First-principles data

We ran GGA-PBE on a 2D slab of GeS6TaV (in-plane uniaxial ε = +6%, ⊥ shortest lattice translation) and found that its electron affinity (EA) is 5.57 eV.
We ran PET-MAD-S 1.6 (machine-learned potential) on LiO6RbTa2 (Amm2) (under biaxial strain of -3% in the (001) plane) and found that its mean atomic volume is 12.3 Å³ per atom.
When AlGa2InSb4 (R3m) (uniaxially strained by -1% along [11-20]) is calculated with DFT-LDA, the strain energy Es is 0.701 meV atom⁻¹ and the uniaxial tensile stress (negative in compression) is -0.783 GPa.
We ran WC on Al3CoTaTi (Amm2) (biaxially strained by +2.25% in the (010) plane, cell otherwise fixed) and found that its theoretical energy band gap is 0.00 eV.
When Si4CSn3 (Pm) (at 1 GPa) is calculated with r2SCAN meta-GGA, the longest Si–X distance (X = first-shell neighbor) is 2.585 Å and the change in cell volume is -1.202 %.
We ran GGA-PBE on spinel MgO4V2 (remark: not the ground state) and found that its ρ is 4.185 g/cm3, its average nearest-neighbor distance is 1.988 Å, its cell parameter a is 8.451 Å and its minimum V–neighbor distance d_min is 2.036 Å. Measurements on it find a density of 4.246 g/cm³ (spinel, X-ray density) and a = 8.423 Å (spinel).
When NbO8Ru2Ti (Cmmm) is calculated with optB88-vdW, the electronic density of states near the Fermi level (within about 0.4 eV) is 0.524 states/eV per atom, the spin polarization ratio near the Fermi energy is -22.13 % and the largest atomic spin magnetic moment is 0.700 μ_B.
We ran rev-vdW-DF2 on C2Ge2NbSi3 (P3m1) and found that its mean atomic volume is 14.6 Å³ per atom.
We ran B3LYP on Ga5P4As (R3m) and found that its theoretical direct gap Eg,dir is 2.208 eV. Experiment gives GaP0.8As0.2 (alloy, F-43m) a smallest direct gap of 2.44 eV (polycrystal, 1e+17 carriers per cm³, 300 K, electroreflectance).
We ran r2SCAN meta-GGA on N2NbZr (P-6m2) (under biaxial strain of +1% in the (0001) plane) and found that its mean atomic volume is 11.6 Å³ per atom.
When Mn3Pt (P63/mmc) (uniaxially strained by +1.5% along [1-100]) is calculated with revPBE (remark: doubtful), the electronic density of states at the Fermi level N(EF) is 0.476 states/eV per atom.
When SSb2Te2 (P3m1) (under biaxial strain of -2.4% in the (0001) plane) is calculated with PBE+D3(BJ), the mean atomic volume is 27.8 Å³ per atom.
We ran GGA-PBE on GeN8Si4Zr (Pm) and found that its mean atomic volume is 12.0 Å³ per atom.
We ran DFT-LDA on brookite titanium(IV) oxide (Pbca) (biaxially strained by +2.4% in the (001) plane, cell otherwise fixed) and found that its theoretical direct gap Eg,dir is 2.241 eV. As measured, unstrained TiO2 (brookite, Pbca) has a band gap of 3.2 eV.
When O6PbSrTi2 (P4mm) (uniaxially strained by +1.5% along [110]) is calculated with rVV10, the strain energy Es is 1.976 meV atom⁻¹ and the uniaxial tensile stress (negative in compression) is 3.479 GPa.
When AgMnO4Ti (Pnma) is calculated with r2SCAN meta-GGA, the largest atomic spin magnetic moment is 3.790 μ_B.
When a 2D slab of diantimony tritelluride is calculated with GLLB-SC, the theoretical direct gap Eg,dir is 1.337 eV.
We ran r2SCAN meta-GGA on cubic Ba2BiO6Ta (uniaxially strained by +2% along [111]) and found that its mean atomic volume is 16.0 Å³ per atom.
We ran GGA-PBE on O4TiW (Cmmm) (uniaxially strained by +4.5% along [100]) and found that its cell parameter a is 6.986 Å, its b-axis lattice constant is 6.945 Å, its cell length c is 2.822 Å, its ρ is 7.173 g/cm3, its average nearest-neighbor distance is 2.021 Å and its shortest bond length from W to its first coordination sphere is 2.023 Å.
When C2SiTaTi2 (P63mc) (under biaxial strain of +1.5% in the (0001) plane) is calculated with GGA-PBE, the cell parameter a is 3.139 Å, the cell length c is 17.61 Å, the ρ is 7.264 g/cm3, the average nearest-neighbor distance is 2.244 Å, the shortest bond length from Ti to its first coordination sphere is 2.121 Å and the longest Ti–X distance (X = first-shell neighbor) is 2.215 Å.
When SnP3 (R-3m) (+4.5% uniaxial strain along [0001]) is calculated with GGA-PBEsol, the softest optical mode frequency at q = 0 (negative if unstable) is 71.83 cm⁻¹.
When AlGaP2 (P3m1) is calculated with GGA-PBEsol, the mean atomic volume is 20.3 Å³ per atom.
When plumbic bromide (P-43m) (in the SnBr4 lattice) is calculated with DFT-LDA, the theoretical direct gap Eg,dir is 0.450 eV.
When In4AlSbPAs5 (Cm) is calculated with PBEsol+D3(BJ), the mean atomic volume is 26.8 Å³ per atom.
We ran GGA-PBE on Ge2STe (P4/mmm) and found that its ρ is 5.284 g/cm3, its average nearest-neighbor distance is 2.882 Å, its cell parameter a is 4.076 Å, its cell length c is 5.767 Å and its avg. NN distance at the Ge site (6 neighbors) is 2.883 Å.
When FeNaO4Rb4 (Pmmn) is calculated with PBE+U, the largest atomic spin magnetic moment is 4.170 μ_B.
When ilmenite-type ZnSnO3 (R-3) (+1.5% biaxial strain in the (0001) plane, other dimensions held) is calculated with HSE06@PBE, the theoretical direct gap Eg,dir is 3.146 eV. Measurements on unstrained ZnSnO3 (R-3) find a band gap of 3.7 eV (powder, optical absorption).
When CdHgSSe (P3m1) (under biaxial strain of -2% in the (0001) plane) is calculated with optB88-vdW, the softest optical mode frequency at q = 0 (negative if unstable) is 21.60 cm⁻¹.
We ran GGA-PBEsol on AuRbSe (Cmcm) (under biaxial strain of +3% in the (001) plane) and found that its longest Rb–X distance (X = first-shell neighbor) is 4.110 Å and its lattice strain Δd/d0 of the (001) planes is -2.285 %.
When 3R-tungsten(IV) sulfide (R3m) (at p = 3 GPa) is calculated with HSE06@PBE, the theoretical energy band gap is 1.15 eV. When WS2 (3R, R3m) at ambient pressure is measured, the optical gap is 2.07 eV.
When MoSe8W3 (Imm2) (under biaxial strain of -4.5% in the (010) plane) is calculated with GFN1-xTB (tight binding) (remark: doubtful), the CBM effective mass is 0.47 m_e.
We ran MACE-MPA-0 (machine-learned potential) on CN4Zr5 (C2/m) (under biaxial strain of +1% in the (100) plane) and found that its mean atomic volume is 12.5 Å³ per atom.